Computed values

2H-silver iron oxide / PBEsol+DMFT at 600 K with no U on the anions / photon energy at which an insulator's absorption reaches 5 per μm by DMFT 1.9 eV / absorption coefficient at 633 nm by DMFT 6.8 per μm / reflectance at 633 nm by DMFT 26 % / gap of the paramagnet in DMFT's optics 1.0 eV / solar absorptance of an insulator's 200 nm film by DMFT 50 %; vs lab value: AgFeO2 (3-layer polytype, R-3m): optical gap 1.82 eV (powder, diffuse reflectance)
ZnVO(SeO<sub>3</sub>)<sub>2</sub> in P2<sub>1</sub>/c, No. 14 / r²SCAN+DMFT at 600 K with no U on the anions / photon energy at which an insulator's absorption reaches 5 per μm by DMFT 4.0 eV / solar absorptance of an insulator's 200 nm film by DMFT 11 % / absorption coefficient at 633 nm by DMFT 0.6 per μm / reflectance at 633 nm by DMFT 12 %
cubic spinel cobalt ferrite / PBEsol+DMFT at 600 K with no U on the anions / photon energy at which an insulator's absorption reaches 5 per μm by DMFT 3.5 eV / absorption coefficient at 633 nm by DMFT 0.0 per μm / reflectance at 633 nm by DMFT 10 % / gap of the paramagnet in DMFT's optics 2.9 eV / solar absorptance of a 200 nm film by DMFT 2.8 %
GaCrTeO<sub>6</sub> in P4<sub>2</sub>nm, No. 102 / r²SCAN+DMFT at 600 K with no U on the anions / photon energy at which an insulator's absorption reaches 5 per μm by DMFT 2.9 eV / solar absorptance of a 200 nm film by DMFT 19.5 % / absorption coefficient at 633 nm by DMFT 0.8 per μm / reflectance at 633 nm by DMFT 16 %
ZnCoFe<sub>4</sub>O<sub>8</sub> in F-43m, No. 216 / PBEsol+DMFT at 600 K with no U on the anions / photon energy at which an insulator's absorption reaches 5 per μm by DMFT 3.3 eV / absorption coefficient at 633 nm by DMFT 0.0 per μm / reflectance at 633 nm by DMFT 11 % / gap of the paramagnet in DMFT's optics 2.5 eV / solar absorptance of a 200 nm film by DMFT 4.3 %; vs lab value: ZnCoFe4O8 (alloy, Fd-3m): band gap 1.31 eV (diffuse reflectance)
sarcopside-type iron(II) orthophosphate / PBEsol+DMFT at 600 K with no U on the anions / photon energy at which an insulator's absorption reaches 5 per μm by DMFT 5.4 eV / absorption coefficient at 633 nm by DMFT 0.0 per μm / reflectance at 633 nm by DMFT 8 % / gap of the paramagnet in DMFT's optics 2.8 eV / solar absorptance of an insulator's 200 nm film by DMFT 0.00 %
post-perovskite diiron trioxide / PBEsol+DMFT at 600 K with no U on the anions / photon energy at which an insulator's absorption reaches 5 per μm by DMFT 3.2 eV / absorption coefficient at 633 nm by DMFT 0.0 per μm / reflectance at 633 nm by DMFT 12 % / gap of the paramagnet in DMFT's optics 2.6 eV / solar absorptance of a 200 nm film by DMFT 6 %; vs lab value: Fe2O3 (α, R-3c): band gap 2.2 eV (pure)
BaCo(PO<sub>4</sub>)F in P2<sub>1</sub>2<sub>1</sub>2<sub>1</sub>, No. 19 / PBEsol+DMFT at 600 K with no U on the anions / photon energy at which an insulator's absorption reaches 5 per μm by DMFT 5.8 eV / absorption coefficient at 633 nm by DMFT 0.0 per μm / reflectance at 633 nm by DMFT 8 % / gap of the paramagnet in DMFT's optics 3.8 eV / solar absorptance of a 200 nm film by DMFT 0.0 %
Fe2O(BO3) in P21/c / PBEsol+DMFT at 600 K with no U on the anions (remark: with a gap that is probably too wide) / photon energy at which an insulator's absorption reaches 5 per μm by DMFT 4.0 eV / absorption coefficient at 633 nm by DMFT 0.0 per μm / reflectance at 633 nm by DMFT 9 % / gap of the paramagnet in DMFT's optics 2.8 eV / solar absorptance of a 200 nm film by DMFT 1.7 %
VSi2O6 in C2/c / r²SCAN+DMFT at 600 K with no U on the anions / photon energy at which an insulator's absorption reaches 5 per μm by DMFT 3.3 eV / solar absorptance of an insulator's 200 nm film by DMFT 14 % / absorption coefficient at 633 nm by DMFT 0.2 per μm / reflectance at 633 nm by DMFT 10 %
ScV2O6 in Cm / r²SCAN+DMFT at 600 K with no U on the anions / photon energy at which an insulator's absorption reaches 5 per μm by DMFT 3.6 eV / solar absorptance of an insulator's 200 nm film by DMFT 36 % / absorption coefficient at 633 nm by DMFT 2.5 per μm / reflectance at 633 nm by DMFT 14 %
InWO<sub>4</sub> in Cmmm, No. 65 / r²SCAN+DMFT at 600 K with no U on the anions / photon energy at which an insulator's absorption reaches 5 per μm by DMFT 1.1 eV / solar absorptance of an insulator's 200 nm film by DMFT 53 % / absorption coefficient at 633 nm by DMFT 4.7 per μm / reflectance at 633 nm by DMFT 14 %
CrBO3 in R-3c / r²SCAN+DMFT at 600 K with no U on the anions / photon energy at which an insulator's absorption reaches 5 per μm by DMFT 3.3 eV / solar absorptance of an insulator's 200 nm film by DMFT 5 % / absorption coefficient at 633 nm by DMFT 0.0 per μm / reflectance at 633 nm by DMFT 12 % / paramagnet's gap in DMFT's optics 2.8 eV
BiMnO(AsO<sub>4</sub>) in P-1, No. 2 / PBEsol+DMFT at 600 K with no U on the anions / photon energy at which an insulator's absorption reaches 5 per μm by DMFT 3.0 eV / absorption coefficient at 633 nm by DMFT 0.0 per μm / reflectance at 633 nm by DMFT 15 % / gap of the paramagnet in DMFT's optics 2.5 eV / solar absorptance of an insulator's 200 nm film by DMFT 10 %
Ni2GaSbO6 in R3 / r²SCAN+DMFT at 600 K with no U on the anions / photon energy at which an insulator's absorption reaches 5 per μm by DMFT 3.0 eV / solar absorptance of an insulator's 200 nm film by DMFT 18 % / absorption coefficient at 633 nm by DMFT 0.9 per μm / reflectance at 633 nm by DMFT 14 %
MnAlGeO<sub>5</sub> in Pnnm, No. 58 / PBEsol+DMFT at 600 K with no U on the anions / photon energy at which an insulator's absorption reaches 5 per μm by DMFT 3.6 eV / absorption coefficient at 633 nm by DMFT 0.0 per μm / reflectance at 633 nm by DMFT 11 % / gap of the paramagnet in DMFT's optics 2.0 eV / solar absorptance of an insulator's 200 nm film by DMFT 11 %
FeVMoO<sub>7</sub> in P-1, No. 2 / PBEsol+DMFT at 600 K with no U on the anions / photon energy at which an insulator's absorption reaches 5 per μm by DMFT 2.7 eV / absorption coefficient at 633 nm by DMFT 0.0 per μm / reflectance at 633 nm by DMFT 17 % / gap of the paramagnet in DMFT's optics 2.4 eV / solar absorptance of an insulator's 200 nm film by DMFT 14 %
BaCr<sub>2</sub>O<sub>4</sub> in Pmmn, No. 59 / r²SCAN+DMFT at 600 K with no U on the anions / photon energy at which an insulator's absorption reaches 5 per μm by DMFT 2.6 eV / solar absorptance of an insulator's 200 nm film by DMFT 21 % / absorption coefficient at 633 nm by DMFT 0.6 per μm / reflectance at 633 nm by DMFT 16 % / gap of the paramagnet in DMFT's optics 1.7 eV
TiTaO<sub>4</sub> in I4<sub>1</sub>md, No. 109 / r²SCAN+DMFT at 600 K with no U on the anions / photon energy at which an insulator's absorption reaches 5 per μm by DMFT 1.5 eV / solar absorptance of an insulator's 200 nm film by DMFT 48 % / absorption coefficient at 633 nm by DMFT 4.9 per μm / reflectance at 633 nm by DMFT 17 %
CaFe3Ti4O12 in Im-3 / PBEsol+DMFT at 600 K with no U on the anions / photon energy at which an insulator's absorption reaches 5 per μm by DMFT 1.3 eV / absorption coefficient at 633 nm by DMFT 11.2 per μm / reflectance at 633 nm by DMFT 24 % / gap of the paramagnet in DMFT's optics 0.5 eV / solar absorptance of an insulator's 200 nm film by DMFT 71 %
Na<sub>2</sub>FeAlSi<sub>4</sub>O<sub>12</sub> in C2, No. 5 / PBEsol+DMFT at 600 K with no U on the anions / photon energy at which an insulator's absorption reaches 5 per μm by DMFT 5.5 eV / absorption coefficient at 633 nm by DMFT 0.0 per μm / reflectance at 633 nm by DMFT 7 % / gap of the paramagnet in DMFT's optics 4.1 eV / solar absorptance of an insulator's 200 nm film by DMFT 0.00 %
TbCrGeO<sub>5</sub> in Pbam, No. 55 / r²SCAN+DMFT at 600 K with no U on the anions (remark: 4f levels left out) / photon energy at which an insulator's absorption reaches 5 per μm by DMFT 3.5 eV / solar absorptance of an insulator's 200 nm film by DMFT 9 % / absorption coefficient at 633 nm by DMFT 0.0 per μm / reflectance at 633 nm by DMFT 14 % / gap of the paramagnet in DMFT's optics 2.2 eV
trinickel bis(arsenate) (Ni<sub>3</sub>(AsO<sub>4</sub>)<sub>2</sub>) in Cmce, No. 64 / r²SCAN+DMFT at 600 K with no U on the anions / photon energy at which an insulator's absorption reaches 5 per μm by DMFT 3.9 eV / solar absorptance of a 200 nm film by DMFT 1.3 % / absorption coefficient at 633 nm by DMFT 0.0 per μm / reflectance at 633 nm by DMFT 11 % / gap of the paramagnet in DMFT's optics 2.7 eV
alpha-MnMoO4-type chromium(III) vanadate / r²SCAN+DMFT at 600 K with no U on the anions / photon energy at which an insulator's absorption reaches 5 per μm by DMFT 2.1 eV / solar absorptance of a 200 nm film by DMFT 32.3 % / absorption coefficient at 633 nm by DMFT 2.2 per μm / reflectance at 633 nm by DMFT 22 % / gap of the paramagnet in DMFT's optics 1.8 eV; vs lab value: CrVO4 (Cmcm): optical gap 2.62 eV (from a Tauc plot for direct transitions, at room temperature, by optical absorption, on a pressed polycrystalline pellet)